First-principles data

MACE-MPA-0 (machine-learned potential) predicts that MgSn3O4 [#63] (remark: without LO-TO splitting) has a top optical phonon of 564 cm⁻¹. r2SCAN gives Ni3InSn2 [P6/mmm] (remark: without LO-TO splitting) a top optical phonon of 250 cm⁻¹. PBEsol predicts that TaP [I41md] (-1.2% uniaxial strain along [001]) (remark: without LO-TO splitting) has a top optical phonon of 413 cm⁻¹. Measurements on unstrained TaP (I41md) find a highest zone-centre phonon of 411 cm⁻¹ (single crystal, Raman at room temperature). r2SCAN predicts that ilmenite-type zinc metastannate (+3.6% uniaxial strain along [0001], other dimensions held) (remark: without LO-TO splitting) has a top optical phonon of 609 cm⁻¹. r2SCAN predicts that Cd4ZnS2Se3 [Imm2] (remark: without LO-TO splitting) has a top optical phonon of 303 cm⁻¹. r2SCAN gives Ba3P2O2Se6 [P-3m1] (-0.75% biaxial strain in the (0001) plane) (remark: without LO-TO splitting) a top optical phonon of 1080 cm⁻¹. PBEsol gives In2Si2S3O3 [#1] (-2% uniaxial strain along [001]) (remark: without LO-TO splitting) a top optical phonon of 858 cm⁻¹. PET-OMat-S (machine-learned potential) predicts that CdIn2SiN4 [#121] (remark: without LO-TO splitting) has a top optical phonon of 744 cm⁻¹. PET-MAD-S 1.6 (machine-learned potential) predicts that Mg2ZnC3N6 [#12] (at 16 GPa) (remark: without LO-TO splitting) has a top optical phonon of 2218 cm⁻¹. LDA predicts that MgNbNi2 [#123] (remark: without LO-TO splitting) has a top optical phonon of 304 cm⁻¹. r2SCAN+D3(BJ) predicts that wurtzite beryllium selenide [#186] (remark: without LO-TO splitting) has a top optical phonon of 571 cm⁻¹. As measured, BeSe (F-43m) has a highest zone-centre phonon of 501 cm⁻¹ (film, Raman scattering). PBEsol predicts that inverse spinel magnesium orthostannate [#74] (remark: without LO-TO splitting) has a top optical phonon of 633 cm⁻¹.